compound	space group	system	theory	result	lab value
K2CoFeO4	I-4	-	r2SCAN+U	mean atomic volume 15.2 A^3/atom	-
Heusler Ni2MnSb	-	-	r2SCAN+rVV10	mean atomic volume 13.5 A^3/atom	volume 13.50 Å³/atom (diffraction)
NaBaP	P-62m	-	DFT-HSE06	theoretical direct band gap 1.55 eV	-
MnS (manganese monosulfide)	P6_3/mmc	-	r2SCAN+rVV10	volumetric mass density 4.31 g/cc; signed distance to the hull of all other phases (positive above) -70 meV atom⁻¹; E_coh per atom 4.38 eV per atom	MnS (cubic): density 3.99 g/cm³ (298 K); MnS (phase not stated): cohesive energy 185 kcal/mol (four-coordinate structure)
NaInS2	R-3m	start: r²SCAN	GW (G0W0@r2SCAN)	theoretical band gap 3.29 eV	band gap 2.3 eV
AgMgF3	R-3c	-	DFT-HSE06	mean atomic volume 12.2 A^3/atom	-
Re2Se3S	P-1	-	an optimally tuned hybrid with spin-orbit coupling	theoretical band gap 1.45 eV	-
TlCo3TeO8	R-3m	-	r2SCAN+rVV10	shear elastic modulus 36 GPa; E-modulus 91 GPa	-
Ba2LaPuO6	P21/c	-	DFT-r2SCAN	mean atomic volume 17.4 A^3/atom	-
Na5LiO3	P-1	-	DFT-PBE	ΔH_f -1.27 eV per atom	-
LiMgPdBi	F-43m	-	DFT-r2SCAN	magnetic moment per atom 0.00 Bohr magnetons per atom	-
Cs4BeP2	R-3m	-	DFT-HSE06	theoretical direct band gap 2.15 eV	-